monoclinic Co2ZrHfMg3Ba2 (Pm, monoclinic) by PET-OMat-S (machine-learned potential) -> Voigt–Reuss–Hill shear modulus 19.87 GPa, aggregate Young's modulus Y (VRH) 50.87 GPa, largest normal-mode wavenumber at the simulation cell's Brillouin-zone center 223.3 cm⁻¹, mixing energy relative to Ba2Mg3Zr2Co2 and Ba2Mg3Hf2Co2 in the P2/m structure 0.357 meV/atom, isotropic Poisson ratio (VRH) 0.280, aggregate compressional wave velocity VP 3.480 km s⁻¹
monoclinic NbGaSi2 (P2_1, monoclinic) by MACE-MPA-0 (machine-learned potential) -> minimum optical phonon frequency ω_min at the Γ point (imaginary modes negative) 48.93 cm⁻¹
monoclinic ordered In0.4Al0.6Sb (Cm, monoclinic), indium-site lead (site 1 of 2), 1 out of 6 by GGA-PBE -> a-axis length 7.851 Å, cell parameter along the b axis 4.523 Å, c-axis lattice parameter 18.80 Å, average distance from the impurity site to the 4 nearest atoms 2.971 Å, change in average atomic volume 1.439 %
anhydrite (CaSO4) (Cmcm), (001) surface, 3.5 Å film by HSE -> ionization potential (IP) 8.03 eV
C15 CuBe2, copper-site palladium, Pd doping level: 25% by r²SCAN -> density of electronic states g(E) within roughly 0.4 eV on either side of the Fermi level 0.169 states/eV per atom
trigonal ordered Mg0.25Zn0.75S0.75Te0.25 (P3m1, trigonal) by HSE06+D3(BJ) -> theoretical widest band gap in the vicinity of the Fermi level 1.362 eV, theoretical energy separation between the highest filled and lowest empty states 1.362 eV
rock-salt PbSe (Fm-3m, cubic), (001) surface, t_film = 12.2 Å by GGA-PBE -> ionization potential (IP) 4.27 eV
hexagonal ordered W0.5Mo0.5SeTe (P-6m2, hexagonal), tungsten-site niobium, 1 out of 4 by rev-vdW-DF2 -> a-axis length 3.424 Å, c-axis lattice parameter 13.52 Å, average distance from the impurity site to the 6 nearest atoms 2.603 Å, change in average atomic volume -0.029 %
orthorhombic AgCaPO4 (Cmcm, orthorhombic), silver-site mercury, 1 out of 4 by PBE0 -> theoretical widest band gap in the vicinity of the Fermi level 1.907 eV, theoretical energy separation between the highest filled and lowest empty states 0.000 eV
Sn3Si2C4Ge (P1) by GGA-PBE -> formation energy per atom 0.48 eV atom⁻¹
epsilon-SnAg3 (Pmmn, orthorhombic), (100) surface, t_film = 7.3 Å by PET-OMat-S (machine-learned potential) -> surface energy 0.55 J/m2
HfWC (P3m1) by PET-OMat-S (machine-learned potential) -> V/N 14.1 Å³/atom
cubic CdS (F-43m, cubic), (110) surface, t_film = 18.5 Å by DFT-LDA -> CBM depth below vacuum 4.58 eV [experimental value: CdS (P63mc): electron affinity = 4.5 eV (n-type)]
orthorhombic NiFe3Si2 (Amm2, orthorhombic), (010) surface, t_film = 5.8 Å by GGA-PBEsol -> E_vac − EF 4.76 eV
monoclinic ordered GeS0.5Se0.25Te0.25 (Cm, monoclinic), two-dimensional structure, number of layers: 1 by rev-vdW-DF2 (remark: doubtful) -> ionization potential (IP) 4.81 eV
C15 Ni2La, nickel-site platinum, 1 out of 16 by rev-vdW-DF2 (remark: doubtful: it includes the strain energy of another functional's geometry) -> ΔE_sub -1.29 eV
rhombohedral ordered InP0.5Sb0.5 (R3m, rhombohedral), neutral antimony-site vacancy, supercell of 28 atoms by WC -> density of electronic states g(E) within roughly 0.4 eV on either side of the Fermi level 0.141 states/eV per atom
cubic SnBaO3 by MACE-MPA-0+D3(BJ) (machine-learned potential) -> Voigt–Reuss–Hill shear modulus 87.54 GPa, aggregate Young's modulus Y (VRH) 217.4 GPa, stiffness matrix element C11 264.3 GPa, stiffness matrix element C12 78.50 GPa, stiffness matrix element C44 84.14 GPa, isotropic Poisson ratio (VRH) 0.242 [experimental value: shear modulus = 99.9 GPa (ceramic, 298 K, 95% dense), Young's modulus = 244 GPa (cubic, ceramic), Poisson's ratio = 0.221 (polycrystal, 95% dense, ultrasonic pulse-echo)]
orthorhombic ZrSrO3 (Pnma, orthorhombic), (001) surface, t_film = 8.7 Å by rigid-ion Morse (force field) -> surface energy 1.86 J/m2
WMoC (I-4m2) by PET-MAD-S 1.6 (machine-learned potential) (remark: without LO-TO splitting) -> ω_max(Γ) 714 cm⁻¹
trigonal Sn3Rb2CsBr9 (P-3m1, trigonal) by DFT-LDA -> theoretical energy band gap 0.55 eV
Pt2GeSi (P21/m), (010) surface, 5.5 Å film by GGA-PBEsol -> density of electronic states g(E) within roughly 0.2 eV on either side of the Fermi level 0.448 states/eV per atom
KCl, (001) surface, t_film = 15.6 Å by PBE+D3 -> theoretical energy band gap 5.11 eV [experimental value: bulk KCl (Fm-3m): band gap = 8.7 eV]
ordered MoSe0.5S1.5, two-dimensional structure by DFT-LDA -> CBM depth below vacuum 4.38 eV